Computed values

Compound; Symmetry; System; Functional; Remark; Result; measured
TiMoS2Te2; P-6m2; +1.5% biaxial strain in the (0001) plane, other dimensions held; r2SCAN+rVV10; -; "N(E) within ~0.2 eV of EF 0.580 states/eV per atom; electron spin polarization in an energy window around EF 46.11 %; highest spin moment of any atom 0.226 μ_B"; -
Cr2PtSe2Te4; P3m1; +1.5% biaxial strain in the (0001) plane; rev-vdW-DF2; -; "N(E) within ~0.2 eV of EF 0.445 states/eV per atom; electron spin polarization in an energy window around EF 39.70 %; highest spin moment of any atom 2.848 μ_B; total energy per atom referenced to zero strain 3.439 meV/atom; mean in-plane stress (negative in compression) 1.533 GPa"; -
Sr2ZrNbO6; I4/m; +2.4% biaxial strain in the (100) plane; DFT-PBEsol; -; N(E) within ~0.2 eV of EF 0.253 states/eV per atom; -
B2 NiAl; Pm-3m; -; DFT-PBE; -; N(E) within ~0.2 eV of EF 0.426 states/eV per atom; -
ScAl2P3; P-6m2; -; DFT-PBEsol; -; N(E) within ~0.2 eV of EF 0.196 states/eV per atom; -
Ru2CuNi; Pmmm; -1.5% biaxial strain in the (001) plane; LDA (VWN); -; "N(E) within ~0.2 eV of EF 1.124 states/eV per atom; mean magnitude of the group velocity on the Fermi surface 3.391 10⁵ m/s"; -
TiNbCN; R3m; -; DFT-PBEsol; -; "N(E) within ~0.2 eV of EF 0.336 states/eV per atom; mean magnitude of the group velocity on the Fermi surface 6.435 10⁵ m/s"; -
CaMn2S3; P-3m1; -; PBE+D2; -; "N(E) within ~0.2 eV of EF 0.304 states/eV per atom; electron spin polarization in an energy window around EF 37.01 %; highest spin moment of any atom 4.216 μ_B"; -
Co2RuAl; Fm-3m; -; PW91; -; "N(E) within ~0.2 eV of EF 0.713 states/eV per atom; mean magnitude of the group velocity on the Fermi surface 3.198 10⁵ m/s; electron spin polarization in an energy window around EF -18.85 %; highest spin moment of any atom 1.497 μ_B"; -
niobium indium carbide MAX phase; -; -; DFT-PBE; -; N(E) within ~0.2 eV of EF 0.438 states/eV per atom; -
A15 trichromium silicide; -; -2% biaxial strain in the (110) plane; SCAN; -; N(E) within ~0.2 eV of EF 0.624 states/eV per atom; -
ordered W0.375Mo0.625; Cmm2; -; DFT (LDA); -; N(E) within ~0.2 eV of EF 0.608 states/eV per atom; -
MnGa2SnO6; P-6m2; -; DFT-PBE; -; "N(E) within ~0.2 eV of EF 0.197 states/eV per atom; electron spin polarization in an energy window around EF 3.81 %; highest spin moment of any atom 3.010 μ_B"; -
Bi2WTe6; R-3; at 1.5 GPa; RPBE; -; N(E) within ~0.2 eV of EF 0.544 states/eV per atom; -
AgCdInSb2; Cmc2_1; +2% biaxial strain in the (001) plane; SCAN; -; N(E) within ~0.2 eV of EF 0.380 states/eV per atom; -
Li5HfNAs2; P4/mmm; -; WC; -; N(E) within ~0.2 eV of EF 0.098 states/eV per atom; -
WReSSe3; P3m1; -; PBE+D3(BJ); -; "N(E) within ~0.2 eV of EF 0.579 states/eV per atom; electron spin polarization in an energy window around EF 12.04 %; highest spin moment of any atom 0.274 μ_B"; -
ordered W0.8Mo0.2; I4/m; -; DFT-PBE; -; "N(E) within ~0.2 eV of EF 0.485 states/eV per atom; intraband plasma frequency ωp (isotropic average) 7.267 eV; free-carrier plasma energy in the ab plane 7.257 eV; intraband plasma frequency ωp (E ∥ c) 7.286 eV; direction-averaged resistivity scaling figure of merit (ρ0λ) 8.282 10⁻¹⁶ Ω m²; ρ0λ within the basal plane 8.262 10⁻¹⁶ Ω m²"; -
TaWN2; Pmm2; +3% biaxial strain in the (010) plane; vdW-DF2; -; "N(E) within ~0.2 eV of EF 0.490 states/eV per atom; mean magnitude of the group velocity on the Fermi surface 4.273 10⁵ m/s; total energy per atom referenced to zero strain 39.60 meV/atom; mean in-plane stress (negative in compression) 17.61 GPa"; -
Ga4NPSb2; R3m; -; MS2; -; N(E) within ~0.2 eV of EF 0.153 states/eV per atom; -
V3Mn3Sn2; Pm; at 5 GPa; DFT-PBEsol; -; "N(E) within ~0.2 eV of EF 0.817 states/eV per atom; electron spin polarization in an energy window around EF 4.70 %; highest spin moment of any atom 1.446 μ_B"; -
Cu6PbSb; P4/mmm; on the lattice of Ni6PbSb; DFT-PBE; -; N(E) within ~0.2 eV of EF 0.268 states/eV per atom; -
VSnSe4; -; two-dimensional crystal; DFT-PBE; -; "N(E) within ~0.2 eV of EF 0.498 states/eV per atom; electron spin polarization in an energy window around EF 64.17 %; highest spin moment of any atom 0.982 μ_B"; -
Sc2Mg; P63/mmc; on the lattice of Sc2Al; DFT-PBEsol; -; N(E) within ~0.2 eV of EF 1.390 states/eV per atom; -
Nb6CN2; P-3m1; -3% biaxial strain in the (0001) plane; DFT-PBEsol; doubtful: the average over energy may be far from the value at the Fermi level itself, and can even change the other way; N(E) within ~0.2 eV of EF 0.440 states/eV per atom; -
niobium(III) nitride; Fm-3m; -; DFT-PBEsol; -; "N(E) within ~0.2 eV of EF 0.433 states/eV per atom; mean magnitude of the group velocity on the Fermi surface 9.002 10⁵ m/s; shear modulus (VRH average) 136.9 GPa; Young's modulus (Voigt–Reuss–Hill average) 361.7 GPa; elastic constant C11 716.2 GPa; elastic constant C12 146.4 GPa"; shear modulus = 165 GPa (Voigt average of elastic constants measured by neutron scattering), Young's modulus = 400 GPa (sound velocity), C11 = 608 GPa (295 K, neutron scattering), C12 = 134 GPa (295 K, neutron scattering)
SrNaInHg; P4/nmm; -; PW91; -; N(E) within ~0.2 eV of EF 0.637 states/eV per atom; -
L12 LuGa3; -; -; DFT-PBEsol; -; N(E) within ~0.2 eV of EF 0.384 states/eV per atom; -
ordered Ta0.5Nb0.5P; P-6m2; +0.75% biaxial strain in the (0001) plane; PBEsol+SOC; doubtful; N(E) within ~0.2 eV of EF 0.189 states/eV per atom; -
fluorite hafnium(II) hydride; -; -; DFT-PBEsol; -; "N(E) within ~0.2 eV of EF 0.403 states/eV per atom; mean magnitude of the group velocity on the Fermi surface 2.859 10⁵ m/s"; -
D03 Fe3Ni; -; at 6 GPa; DFT-PBEsol; doubtful; N(E) within ~0.2 eV of EF 1.245 states/eV per atom; -
ordered Hf0.5Zr0.5Mo2; F-43m; -1% uniaxial strain along [001]; DFT-PBE; -; "N(E) within ~0.2 eV of EF 0.547 states/eV per atom; total energy per atom referenced to zero strain 0.976 meV/atom; tension-positive uniaxial stress -1.589 GPa"; -